Benchmark for SrSn (Cmcm)

Density: calculated: r2SCAN+rVV10 4.99 g/cm³; r²SCAN 4.91 g/cm³; PBE 4.85 g/cm³; PBEsol 5.087 g/cm³ | lab: 5.02 g/cm³ (CrB type, X-ray diffraction)
Volume: calculated: LDA 32.39 Å³/atom; PET-OMAD-S (machine-learned potential) 33.53 Å³/atom; AM05 33.99 Å³/atom; r2SCAN+D3(BJ) 34.25 Å³/atom; PBE 35.31 Å³/atom; r²SCAN 34.88 Å³/atom; MACE-MPA-0 (machine-learned potential) 34.97 Å³/atom; PBEsol 33.64 Å³/atom; r2SCAN+rVV10 34.33 Å³/atom; LAK 36.25 Å³/atom; HSE06 34.91 Å³/atom; SG4 33.81 Å³/atom | lab: 33.92 Å³/atom (diffraction)